crystal  space group  case  expt.  method  remark  result
Rb₃SbF₆  #14  gap: G0W0  -  the Bethe-Salpeter equation (on r2SCAN's bands, from G0W0's gap)  -  calculated energy of the lowest optically active exciton (with E_g from G0W0) 5.41 eV
MnAg3  Imma  -  -  r²SCAN  -  maximum atomic magnetic moment μ_max 4.29 μ_B; magnetization 0.00 T; unsigned degree of spin polarisation at E_F 0.00 %; energy gain of the FM state over the most stable alternative spin configuration -102 meV per magnetic atom
ZrSiO4  I41/amd  -  mean speed of sound = 5.351 km/s (measured elastic constants)  r²SCAN  -  Debye sound velocity 5.28 km s⁻¹; maximum speed of sound in any direction 10.17 km s⁻¹; minimum sound velocity over all directions 3.26 km s⁻¹; polycrystalline acoustic impedance 41.3 MRayl; amorphous limit of the lattice thermal conductivity at 300 K from the Cahill model 1.48 W/m-K
K₂CdTiSe₄  #121  -  -  r2SCANh  -  calculated minimum direct band gap 2.78 eV; calculated E_g^SOC 2.67 eV; crystal density 4.15 g/cm3; E_hull (compound itself excluded from the hull) 28 meV/atom
LaB  #63  -  -  r2SCAN+rVV10  -  cell volume per atom 22.1 Å^3/atom
Ni₃CdZn₂Al₁₂  #140  -  -  r²SCAN  -  E_f -0.21 eV/atom
α-diplatinum silicide  -  -  -  r2SCAN, for the best-conducting or the mean polarisation  above a zero of ε1 at 3.58 eV that is too damped to count  E_pl of the lowest plasmon mode (best-conducting or average polarization) 22.34 eV
Li2PdSi  P63/mmc  -  -  r²SCAN  -  bulk modulus 53 GPa
La₂Pd₂O₅  #84  -  density = 7.555 g/cm³ (powder, X-ray)  r²SCAN  -  crystal density 7.49 g/cm3; E_hull (compound itself excluded from the hull) -60 meV/atom; cohesive energy per atom 5.76 eV/atom
ScZr3Te4  P-3m1  -  -  r2SCAN+rVV10  the magnetic order is undecided  net magnetization 0.00 μB per atom
La₄Te₃I₂  #164  -  -  r2SCAN, from the Fermi surface  -  ⟨ω_p⟩ (r2SCAN) 2.88 eV
YScSe₃  #62  -  -  r²SCAN  -  bulk modulus 67 GPa
InWO₄  #12  (201̄) facet  -  r2SCAN+U  -  specific surface energy 0.85 J m-2
Ca₃AgHClF₃  #44  (001) facet  -  r²SCAN  -  specific surface energy 0.06 J m-2
Cu₂HgSnTe₃S  #8  -  -  r2SCAN+rVV10, harmonic  -  one-dimensional root-mean-square displacement of tellurium at 298 K from dispersion-corrected r2SCAN 0.117 angstrom
TaSbO₄  #33  -  TaSbO4 (Pnna): volume = 13.37 Å³/atom (diffraction)  HSE  -  cell volume per atom 13.7 Å^3/atom
ZnI (zinc monoiodide)  #194  -  -  HSE06+D3  -  E_f -0.37 eV/atom
MnSn2Sb3Te2  R-3m  -  -  r²SCAN  -  energy width of the hyperbolic regime 0.00 eV; C* value in CIELAB colour space 4; L* colour parameter 90; a* value 1; CIELAB yellow-blue coordinate b* -4; minimum ħω_p over polarizations 3.77 eV
BaGeO₃ (barium metagermanate)  #19  -  -  r²SCAN  -  E_f -2.49 eV/atom
CsSn₂Cl₆  #225  -  -  r2SCAN+rVV10  -  plasma frequency along the a axis 2.83 eV; ω_p (E ∥ b) 2.83 eV; intraband plasma frequency for c-axis polarisation 2.83 eV; ħω_p (largest principal component) 2.83 eV
Sc₇Ni₂Ga  #137  -  -  r²SCAN  -  calculated energy band gap 0.00 eV
PtSnSb₂  #2  -  -  HSE06 with spin-orbit coupling  -  HSE06+SOC band gap 0.00 eV; E_inv (HSE06, negative for inverted bands) -0.93 eV; HSE06 topological band gap 0.00 eV
Co₂Pt  #63  (001) facet  -  r²SCAN  -  specific surface energy 1.93 J m-2
Pb3Bi2Te6  Cmcm  -  -  HSE  -  calculated minimum direct band gap 0.87 eV
LiCuFeSnS₄  #82  gap: HSE06, wavelength: 193, period: 100, width: 30, height: 150  -  r2SCAN+U with the gap of HSE06, with independent particles  -  index of refraction of the film at 193 nm 2.33; optical constant k of the film at 193 nm 0.99
B₂O₃ (diboron trioxide)  #44  -  -  r²SCAN  -  high-frequency dielectric constant ε_∞ (r2SCAN) 2.92
Sc₃ZrSe₄  #221  -  -  r²SCAN  -  net magnetization 0.00 μB per atom
Ca2FeOsO6  R32  -  -  r2SCAN+U  -  maximum atomic magnetic moment μ_max 3.88 μ_B; magnetization 0.00 T
W₁₅O₄₂(PO₄)₂  #148  (0001) facet  -  r²SCAN  -  ionization potential 9.58 eV
CrWO₄  #65  -  -  r2SCAN+U  -  maximum atomic magnetic moment μ_max 2.47 μ_B; magnetization 0.73 T; energy gain of the FM state over the most stable alternative spin configuration 3 meV per magnetic atom
Mg₅ZrTa₂N₈  #2  -  -  r²SCAN  -  bulk modulus 201 GPa
RaCeN2  Cm  -  -  r2SCANh  -  cell volume per atom 19.4 Å^3/atom